r2SCAN+rVV10 gives NaInTe2 (I-42d) a volume of 37.2 Å³ per atom. When NaInTe2 (I4/mcm) is measured, the volume is 31.53 Å³/atom (diffraction).
r2SCAN meta-GGA predicts that Ta4V2C (Fd-3m) has a volume of 14.9 Å³ per atom.
DFT (PBEsol) predicts that tetragonal CrB has a volume of 8.1 Å³ per atom. In experiments on CrB (Cmcm), the volume is 8.50 Å³/atom (diffraction).
r2SCAN meta-GGA gives BiNiO3 (P21/c) a volume of 12.3 Å³ per atom.
r2SCAN meta-GGA gives Mn5Fe2 (Cmmm, no. 65) a volume of 13.2 Å³ per atom.
r2SCAN+rVV10 predicts that Pd2HfS6 (P-3m1) has a volume of 20.5 Å³ per atom.
r2SCAN+U gives Ni2(PO4)F (C2/c) a volume of 10.8 Å³ per atom.
r2SCAN meta-GGA gives NbMo2Al (Ama2) a volume of 15.8 Å³ per atom.
r2SCAN meta-GGA predicts that SiC (R-3m, no. 166) has a volume of 10.5 Å³ per atom. When SiC (R3m) is measured, the volume is 10.33 Å³/atom (diffraction).
r2SCAN meta-GGA predicts that RbNbO2F2 (Ama2, no. 40) has a volume of 17.2 Å³ per atom.
r2SCAN+rVV10 predicts that AlIrSe3 (R3m, no. 160) has a volume of 22.0 Å³ per atom.
r2SCAN meta-GGA gives Mg4InAsSe4 (R3m) a volume of 26.9 Å³ per atom.
HSE06 hybrid DFT predicts that La3Cu3BiSb3 (R3c, no. 161) has a volume of 24.4 Å³ per atom.
r2SCAN meta-GGA predicts that LaC2 (Immm) has a volume of 16.4 Å³ per atom. Measurements on LaC2 (I4/mmm) find a volume of 16.95 Å³/atom (diffraction).
r2SCAN meta-GGA gives Bi2GeO5 (Cmc21, no. 36) a volume of 14.6 Å³ per atom. When it is measured, the volume is 14.46 Å³/atom (diffraction).
r2SCAN meta-GGA gives Dy6TeO12 (P21/c) a volume of 13.6 Å³ per atom.